Simulation summary

* MgZnO2 (space group P-6m2), -1% biaxial strain in the (0001) plane: PBEsol volume 11.1 Å³ per atom
* rhombohedral yttrium oxyfluoride (space group R-3m, rhombohedral): r2SCAN volume 13.1 Å³ per atom; vs lab value: volume 13.10 Å³/atom (diffraction)
* wurtzite zinc telluride, external pressure of 6 GPa: r2SCAN volume 25.7 Å³ per atom; vs lab value: ZnTe (P63mc) at ambient pressure: volume 27.59 Å³/atom (diffraction)
* ZnSiN2 (zinc silicon nitride) (space group P3m1, trigonal), (10-10) plane strained biaxially by -1%: PBE volume 10.6 Å³ per atom
* SiSn (space group P-6m2): GFN1-xTB (tight binding) volume 27.2 Å³ per atom
* C15 ZrZn2 (space group Fd-3m): PET-MAD-S 1.6 (machine-learned potential) volume 16.4 Å³ per atom; vs lab value: volume 16.86 Å³/atom (diffraction)
* InGaAlSb3 (space group Imm2): PBE volume 32.2 Å³ per atom
* MgZnTe2 (space group P-4m2), -3% biaxial strain in the (001) plane: PBEsol volume 29.7 Å³ per atom
* BP (space group Fm-3m): PBE volume 10.1 Å³ per atom; vs lab value: BP (F-43m): volume 11.77 Å³/atom (diffraction)
* LaRu2Si2 (space group I4/mmm, tetragonal): LAK volume 18.3 Å³ per atom
* Cs2AgYBr6 (space group Fm-3m): PBEsol volume 34.1 Å³ per atom
* ordered Mo0.5W0.5Al3 (space group P4/mmm, tetragonal): r2SCAN volume 14.9 Å³ per atom
* LaLuS2 (space group P4/mmm, tetragonal): PET-OMat-S (machine-learned potential) volume 22.6 Å³ per atom
* HfGeO4 (hafnium germanate) (space group I4_1md, tetragonal): PET-OMAD-S (machine-learned potential) volume 10.9 Å³ per atom; vs lab value: HfGeO4 (I41/a): volume 10.34 Å³/atom (diffraction)
* SrGaGeH (space group P3m1, trigonal), (0001) plane strained biaxially by +3%: PBEsol volume 19.3 Å³ per atom
* PtIn2 (space group Fm-3m): SevenNet-0 (machine-learned potential) volume 22.7 Å³ per atom; vs lab value: volume 21.37 Å³/atom (diffraction)
* nickeline (nickel arsenide), -0.75% [0001] uniaxial strain: CHGNet 0.3.0 (machine-learned potential) volume 14.3 Å³ per atom; vs lab value: unstrained NiAs (P63/mmc): volume 14.07 Å³/atom (diffraction)
* AuCu3-type YIn3, (001) plane strained biaxially by -4.5%: PET-OMat-S (machine-learned potential) volume 24.2 Å³ per atom; vs lab value: unstrained YIn3 (Pm-3m): volume 24.33 Å³/atom (diffraction)
* LaAg (space group Pm-3m, cubic): rSCAN volume 27.8 Å³ per atom; vs lab value: volume 26.58 Å³/atom (diffraction)
* GaAl2BN4 (space group I-42m, tetragonal): PET-OMat-S (machine-learned potential) volume 9.6 Å³ per atom
* Rb2ClF (space group P4/mmm, tetragonal): PBE volume 31.8 Å³ per atom
* CaAl2Si2 (space group P-3m1, trigonal): AM05 volume 20.6 Å³ per atom; vs lab value: volume 21.11 Å³/atom (diffraction)
* rock-salt zirconium mononitride, external pressure of 7.5 GPa: PBEsol volume 11.5 Å³ per atom; vs lab value: ZrN (Fm-3m) at ambient pressure: volume 11.99 Å³/atom (diffraction)
* rock-salt NbC (space group Fm-3m), +0.75% uniaxial strain along [001]: SevenNet-0 (machine-learned potential) volume 11.5 Å³ per atom; vs lab value: unstrained NbC (Fm-3m): volume 11.16 Å³/atom (diffraction)
* LuNiBC (space group P4/nmm, tetragonal): r2SCAN volume 11.3 Å³ per atom
* AlB2-type vanadium diboride (space group P6/mmm, hexagonal): r2SCAN volume 7.8 Å³ per atom; vs lab value: volume 7.93 Å³/atom (295 K, diffraction)
* chalcopyrite lithium gallium telluride, external pressure of 1 GPa: PET-OMAD-S (machine-learned potential) volume 28.4 Å³ per atom
* NaNCO (space group R3m, rhombohedral), (11-20) plane strained biaxially by +2%: PBEsol volume 14.6 Å³ per atom; vs lab value: unstrained NaNCO (R3m): volume 13.93 Å³/atom (diffraction)
* InAl2P2Sb (space group I-4m2, tetragonal): PBEsol volume 24.8 Å³ per atom
* KF (potassium fluoride) (space group Fm-3m, cubic): PBE volume 19.9 Å³ per atom; vs lab value: volume 19.11 Å³/atom (diffraction)
* NaLi3I4 (space group Pm-3m): PBE volume 29.4 Å³ per atom
* AlB2N3 (space group I-4m2): PBE volume 7.4 Å³ per atom